First-principles data

Crystal, Space group, System, Method, Volume [Å3/atom], experiment
δ-TiN, -, -, DFT-PBEsol, 9.3, volume 9.51 Å³/atom (diffraction)
alpha-Ga2O3, R-3c, uniaxially strained by -1.2% along [11-20], DFT-PBEsol, 9.7, "unstrained Ga2O3 (C2/m): volume 10.44 Å³/atom (273 K, diffraction)"